We ran rigid-ion Morse (force field) on tetragonal zinc chromite in I41/amd, tetragonal (remark: doubtful) and found that its volume is 10 Å³/atom. When ZnCr2O4 (Fd-3m) is measured, the volume is 10.32 Å³/atom (298 K, diffraction).

When monoclinic Mo3ReS4Te4 in Pm, monoclinic (at 1 GPa) is calculated with r2SCAN+D3(BJ), the lattice constant a is 5.936 Å, the lattice constant b is 3.277 Å, the lattice constant c is 12.88 Å, the density is 7.383 g/cm³, the mean distance to the nearest neighbour is 2.515 Å and the shortest distance from S to its first shell of neighbours is 2.389 Å.

When Be4Se3S in P-43m (-1% biaxial strain in the (111) plane) is calculated with PET-OMat-S (machine-learned potential), the lowest optical phonon at the zone centre (negative if imaginary) is 141.6 cm⁻¹.

We ran DFT (PBEsol) on SnSi2GeO8 in P2 and found that its volume is 9 Å³/atom.

We ran PET-OMat-S+D3(BJ) (machine-learned potential) on trigonal Hf2ZrSe6 in P-3m1, trigonal (+2.4% biaxial strain in the (0001) plane, other dimensions held) and found that its energy relative to the unstrained cell is 12.06 meV/atom and its mean in-plane stress, positive in tension is 3.149 GPa.

We ran AM05 on tetragonal Pb2SeTe in P4/mmm, tetragonal (remark: doubtful: so small a gap may close between the k-points) and found that its calculated band gap is 0.0 eV. Measurements on PbSe0.5Te0.5 (alloy, Fm-3m) find a band gap of 0.3 eV (300 K, optical gap).

When LaSb2FeO6 in R3 (at 7.5 GPa) is calculated with DFT (PBEsol) (remark: doubtful), the calculated band gap is 0.7 eV.

We ran HSE06@PBE on orthorhombic W2MoO9 in Cmmm, orthorhombic (-2.25% biaxial strain in the (001) plane) and found that its calculated band gap is 1.9 eV.

When monoclinic W3Mo5N8 in Cm, monoclinic is calculated with PW91 (remark: doubtful: it includes the strain energy of another functional's geometry), the formation energy is -0.4 eV/atom.

When W2TiReS8 in P3m1 (-2% uniaxial strain along [11-20]) is calculated with PBE+D3(BJ) (remark: doubtful), the density of states within about 0.4 eV of the Fermi level is 0.303 states/eV per atom, the spin polarisation near the Fermi level is 12.86 % and the largest spin moment on one atom is 0.317 μB.

We ran DFT (r2SCAN) on Ag3As in Pmm2 (+2% biaxial strain in the (001) plane, other dimensions held) and found that its density of states within about 0.2 eV of the Fermi level is 0.296 states/eV per atom, its mean Fermi velocity is 7.480 10⁵ m/s, its energy relative to the unstrained cell is 8.471 meV/atom and its mean in-plane stress, positive in tension is 3.633 GPa.

We ran DFT (PBEsol) on monoclinic In7GaAs6Sb2 in Pm, monoclinic (+0.8% biaxial strain in the (100) plane) and found that its volume is 29 Å³/atom.

We ran DFT (PBEsol) on orthorhombic TaNbO5 in Pmc21, orthorhombic (+1.2% biaxial strain in the (010) plane) (remark: without LO-TO splitting) and found that its highest zone-center phonon frequency is 995 cm-1.

We ran PET-OMat-S (machine-learned potential) on monoclinic Na2CoSnO4 in C2/m, monoclinic and found that its shear modulus (Hill average) is 57.10 GPa, its Young's modulus (Hill average) is 143.4 GPa, its Poisson's ratio (Hill average) is 0.256, its longitudinal speed of sound in a polycrystal is 5.870 km/s, its transverse speed of sound in a polycrystal is 3.362 km/s and its elastic Debye temperature is 488.2 K.

We ran DFT (PBEsol) on AgI in Cmcm and found that its volume is 26 Å³/atom. Experiment gives AgI (P6mm) a volume of 34.45 Å³/atom (diffraction).

When monoclinic La4N3F3 in P2/m, monoclinic is calculated with PET-MAD-S 1.6 (machine-learned potential), the lowest optical phonon at the zone centre (negative if imaginary) is -70.07 cm⁻¹.

When rhombohedral MnBi2Te4 in R-3m, rhombohedral (+1.5% biaxial strain in the (0001) plane) is calculated with DFT (LDA), the largest spin moment on one atom is 4.636 μB. Experiment gives unstrained MnBi2Te4 (R-3m) an ordered moment of 4.04 μB (for Mn, 10 K, neutron powder diffraction).

When beta-tellurium trioxide (+3.38% shear strain between [0001] and [11-20]) is calculated with DFT (PBE), the calculated smallest direct gap is 0.530 eV.

We ran DFT (PBEsol) on SrHfNi2Sb2 in R3m (+2% uniaxial strain along [1-100], other dimensions held) and found that its mean distance to the nearest neighbour is 2.596 Å, its shortest distance from Ni to its first shell of neighbours is 2.373 Å and its longest distance from Ni to its first shell of neighbours is 2.705 Å.

We ran DFT (PBEsol) on monoclinic Ta3Nb2C5 in C2/m, monoclinic (+1% biaxial strain in the (001) plane) and found that its calculated band gap is 0.0 eV.

We ran DFT (r2SCAN) on orthorhombic TiPb2TaO6 in Pmm2, orthorhombic (remark: doubtful: it includes the strain energy of another functional's geometry) and found that its formation energy is -2.5 eV/atom.

When ZnS in P3m1 (-1.2% biaxial strain in the (0001) plane) is calculated with DFT (PBE), the mean electron effective mass is 0.17 m_e. Measurements on unstrained ZnS (phase not stated) find an electron mass of 0.28 m_e (at Γ).

When rhombohedral In3ScO6 in R3, rhombohedral is calculated with mBJ, the mean electron effective mass is 0.37 m_e.

When monoclinic Zn6WTeN8 in Pm, monoclinic is calculated with DFT (PBEsol), the lattice constant a is 5.341 Å, the lattice constant b is 6.527 Å, the lattice constant c is 5.649 Å, the density is 6.878 g/cm³, the mean distance to the nearest neighbour is 1.956 Å and the β of the conventional cell is 90.06 °.